DFT results

Ba4Ir2O9 in No. 150 was studied in r2SCAN, where its mass density equals 7.15 g cm⁻³.

Na2O2 (sodium peroxide) in No. 142 was studied in r2SCAN, where its modulus of elasticity in shear equals 24 GPa and its modulus of elasticity equals 63 GPa.

Within r2SCAN, FePd4 in No. 12 is found to have a V/N of 14.5 Å³/atom.

Within r2SCAN+rVV10, Y3Cu3Sb4 in No. 220 (elements: metals) (remark: another defect is cheaper) is found to have a lowest formation energy of an AB + BA antisite defect pair of 5.16 eV.

Within r2SCAN, orthorhombic aluminum molybdate is found to have a V/N of 15.2 Å³/atom.

Experiment gives InGaO3 (P63/mmc) a volume of 11.42 Å³/atom (diffraction). Within r2SCAN, InGaO3 in No. 160 is found to have a V/N of 11.5 Å³/atom.

A (10-11)-oriented surface of Mg5Ti3O8 in No. 187 was studied in r2SCAN (remark: may be polar), where its surface energy per unit area equals 1.58 J/m².

Within r2SCAN+rVV10, ordered In0.25Al0.75S in No. 10 is found to have a net spin moment of 0.00 μ_B/atom.

Within r2SCAN, CaSc2S4 in No. 62 is found to have a calculated band gap of 1.65 eV.

Within r2SCAN+U, K2Ni2Ti2O7 in No. 162 is found to have a V/N of 12.7 Å³/atom.

Within r2SCAN, LiCa4YMg2S8 in No. 12 is found to have a net spin moment of 0.00 μ_B/atom.

Within r2SCAN, SrBi7V8O32 in No. 1 is found to have a ΔEf of -2.17 eV/atom.